Simulation summary

When a 2D sheet of MoWSe4 (#51) (1 layer thick) is calculated with rVV10, the calculated smallest direct gap is 1.407 eV. Measurements on bulk MoWSe4 (alloy, P63/mmc) find a smallest direct gap of 1.6 eV (80 K, reflectance).

When Bi2SrO6 (#162) is calculated with HSE, the calculated smallest direct gap is 2.908 eV.

We ran HSE on a sheet of InSbSeTe2 (R3m) (2 layers) and found that its calculated smallest direct gap is 1.198 eV.

We ran HSE06@PBE on a 2D sheet of In2SeS (#160) (4L) and found that its calculated smallest direct gap is 1.387 eV.

We ran PBE+D3 on the (100) surface of GaBaLiP2 (#119) (7.9 Å thin film) (remark: doubtful: the gap is so narrow that the bands may be crossed or inverted) and found that its calculated smallest direct gap is 0.401 eV.

When a 2D sheet of W2SeTe3 (#12) (1 layer thick) is calculated with HSE06@PBE, the calculated smallest direct gap is 1.730 eV.

When the (11-20) surface of Al5P2As3 (R3m) (8.0 Å film) is calculated with HSE, the calculated smallest direct gap is 2.185 eV.

When Cu2WS2Se2 (Fmm2) is calculated with rSCAN, the calculated smallest direct gap is 1.478 eV.

When the (11-20) surface of LiNbO3-type TaLiO3 (5.2 Å thin film) is calculated with GGA-PBE, the calculated smallest direct gap is 3.880 eV. Measurements on bulk TaLiO3 (R3c) find a smallest direct gap of 4.9 eV (298 K).

We ran HSE06@PBE on SiGe (R-3m) and found that its calculated smallest direct gap is 1.127 eV.

We ran GGA-PBEsol on the (001) surface of Ge-III (H-capped slab of thickness 3.6 Å) and found that its calculated smallest direct gap is 2.724 eV.

We ran DFT-LDA on the (11-20) surface of PbSnSSe (R3m) (6.4 Å film) and found that its calculated smallest direct gap is 0.921 eV.